Calculated properties

We ran r2SCAN on Co1 Dy3 Ga1 Se7 in P6_3, #173 and found that its density is 6.95 g/cc and its energy above the convex hull of competing phases is 44 meV/atom.
We ran r²SCAN+rVV10 on Bi1 Cl6 Lu1 in Amm2, #38 and found that its theoretical minimum direct band gap is 3.63 eV.
We ran r2SCAN on In1 O5 Ra2 Y1 in Ima2, #46 and found that its density is 7.27 g/cc, its energy above the convex hull of competing phases is -5 meV/atom and its E_coh per atom is 5.41 eV per atom.
When Lu1 O8 Rb5 in I222, #23 is calculated with r2SCAN, the theoretical VBM–CBM gap is 2.17 eV.
When C2 Nb1 V1 in R-3m, #166 is calculated with PBE, the shear modulus G is 207 GPa and the E is 504 GPa.
We ran r²SCAN+rVV10 on Ag1 Cl2 K1 in P-3m1, #164 and found that its magnetic moment is 0.00 μ_B/atom.
When Al1 P1 Si1 in P3m1, #156 is calculated with r2SCAN, the heat of formation is -0.44 eV per atom.
We ran HSE06 on AgReO4 in I41/a and found that its mean atomic volume is 14.9 Å³/atom. Experimentally, it has a volume of 14.18 Å³/atom (297 K, diffraction).
We ran r2SCAN on Br5 Cl1 Li2 Zr1 in Cc, #9 and found that its magnetic moment is 0.00 μ_B/atom.
When CsKH2 in P3m1 (start: HSE06) is calculated with G0W0 from HSE06, the minimum direct G0W0 band gap (HSE06 starting point) is 5.75 eV and the minimum direct gap minus fundamental gap (G0W0 on HSE06) is 0.15 eV.
We ran r²SCAN+rVV10 on Bi1 Na1 Te2 in R-3m, #166 and found that its magnetic moment is 0.00 μ_B/atom.
We ran HSE06 on K2 Na1 O4 V1 in I-4, #82 and found that its theoretical VBM–CBM gap is 5.53 eV.